Calculated properties

Q: What does HSE06 give for the intermetallic Y$_3$RhIn$_2$Al$_3$(10$\bar{1}$0) surface (P$\bar{6}$2m, No. 189) (film 12.3 angstroms in thickness)?
A: The computed energy band gap is 0.00 eV.

Q: What does AM05 give for W2TiVO8 (Imm2) (remark: doubtful: it includes the strain energy of another functional's geometry)?
A: The formation energy from the elements is -2.34 eV/atom.

Task: estimate the LDA result for Al substituting for Ge ($\mathrm{Al_{Ge}}$) in zirconium tin germanide (Zr$_5$SnGe$_2$) (Fmmm, No. 69) (1 out of 8).
Answer: density of states within about 0.4 eV of the Fermi energy 1.000 states/eV per atom

Task: estimate the GAM result for Y2Sb (P4/nmm).
Answer: density of states within about 0.2 eV of the Fermi energy 0.782 states/eV per atom

Q: What does r²SCAN+SOC give for the intermetallic VNiGa(11$\bar{2}$0) surface (P6$_3$/mmc, No. 194) (film 8.2 angstroms in thickness)?
A: The computed energy band gap is 0.00 eV.

Task: estimate the r2SCAN result for a (010)-oriented surface of cobalt titanium rhodium selenide (CoTiRhSe$_4$) (Cm, No. 8) (film 8.7 angstroms in thickness).
Answer: mean nearest-neighbor separation 2.425 Å, film thickness t from the outermost nuclear positions 7.896 Å and smallest interatomic separation 2.387 Å

Task: estimate the HSE06+D3(BJ) result for Ca2BiSbSe4F2 (Imma) (remark: doubtful: it includes the strain energy of another functional's geometry).
Answer: mixing energy relative to CaBiSe$_2$F and CaSbSe$_2$F in the P4/nmm structure 5.149 meV atom⁻¹

Task: estimate the HSE06 result for Pb substituting for In ($\mathrm{Pb_{In}}$) (site 2 of 2) in zinc indium selenide (Zn$_3$In$_2$Se$_6$) (R3, No. 146) (1 out of 6) (remark: doubtful: it includes the strain energy of another functional's geometry).
Answer: ΔE$_{sub}$ 1.60 eV

Q: What does PBEsol give for Ir substituting for Co in CoSi (P21/c) (1 in 16)?
A: The ΔE$_{sub}$ is 0.28 eV.

Q: What does r2SCAN give for MnNiSe$_2$O$_8$ (P$\bar{3}$m1, No. 164) (remark: not the ground state)?
A: The largest local magnetic moment (spin contribution) is 4.526 μB.

Q: What does r2SCAN give for the (11-20) surface of BaCaAs2 (P-6m2) (9.5 Å film)?
A: The mean nearest-neighbor separation is 2.804 Å, the film thickness t from the outermost nuclear positions is 7.292 Å and the smallest interatomic separation is 2.531 Å.

Task: estimate the HSE12s result for RhPtCuAl (F-43m).
Answer: density of states within about 0.4 eV of the Fermi energy 0.232 states/eV per atom

Q: What does HSE06 give for the Na$_4$OI$_2$(100) surface (I4/mmm, No. 139) (film 6.9 angstroms in thickness)?
A: The E$_{vac}$ − E$_{VBM}$ is 5.29 eV.

Q: What does MACE-MPA-0 (machine-learned potential) give for Nb3WCN3 (#156)?
A: The softest optical mode frequency at q = 0 (negative if unstable) is 82.43 cm⁻¹.

Q: What does HSE06 give for a (110)-oriented surface of zinc oxide (ZnO) (I4cm, No. 108) (film 9.0 angstroms in thickness)?
A: The surface energy σ is 0.99 J/m².

Task: estimate the PBEsol result for P substituting for Te ($\mathrm{P_{Te}}$) in Y$_2$TeS (R3m, No. 160) (1 out of 13) (remark: doubtful: the average over energy may be far from the value at the Fermi level itself, and can even change the other way).
Answer: density of states within about 0.4 eV of the Fermi energy 0.237 states/eV per atom

Task: estimate the SOGGA result for a neutral Cu vacancy ($\mathrm{V_{Cu}}$) (4-fold site) in lanthanum silver copper arsenide (La$_2$AgCu$_3$As$_4$) (P$\bar{4}$m2, No. 115) (30-atom host supercell, chemical potentials taken from the elemental phases) (remark: doubtful: it includes the strain energy of another functional's geometry).
Answer: formation enthalpy 0.04 eV

Task: estimate the PBEsol result for a neutral U vacancy ($\mathrm{V_{U}}$) in USeTe (Pnma, No. 62) (24-atom simulation cell).
Answer: density of states within about 0.4 eV of the Fermi energy 1.855 states/eV per atom, spin polarization near the Fermi level 84.03 %, total spin moment per cell 10.66 μB and largest local magnetic moment (spin contribution) 1.624 μB

Q: What does HSE06 give for a neutral B interstitial defect ($\mathrm{B_{i}}$) in tantalum tungsten silicide (TaWSi$_4$) (C2/m, No. 12) (36-atom host supercell, chemical potentials taken from the elemental phases) (remark: doubtful: it includes the strain energy of another functional's geometry)?
A: The formation enthalpy is 0.63 eV.

Task: estimate the SG4 result for the (001) surface of Ca2SiO4 (C2/c) (8.9 Å film).
Answer: E$_{vac}$ − E$_{VBM}$ 6.28 eV

Q: What does PBEsol give for the (001) surface of BaPtGa (P213) (10.2 Å film)?
A: The surface energy σ is 0.83 J/m².

Q: What does SevenNet-0 (machine-learned potential) give for scheelite-type ZrGeO$_4$?
A: The average volume per atom is 10.8 Å^3/atom.
Experiment gives ZrGeO4 (I41/a) a volume of 10.41 Å³/atom (diffraction).

Task: estimate the SCAN+rVV10 result for Br substituting for Te ($\mathrm{Br_{Te}}$) in Sb$_2$Se$_2$Te (R$\bar{3}$m, No. 166) (1 out of 7).
Answer: computed width of the largest electronic gap close to E$_F$ 0.399 eV and computed energy of the lowest unoccupied state relative to the highest occupied state 0.000 eV

Task: estimate the HSE06 result for Co substituting for Mn ($\mathrm{Co_{Mn}}$) (4-fold site) in cubic LaMn$_7$O$_{12}$ (1 out of 14) (remark: doubtful: the run may have ended in a false, metastable or unconverged electronic or spin state).
Answer: density of states within about 0.4 eV of the Fermi energy 0.098 states/eV per atom, spin polarization near the Fermi level 100 %, total spin moment per cell 52 μB and largest local magnetic moment (spin contribution) 3.659 μB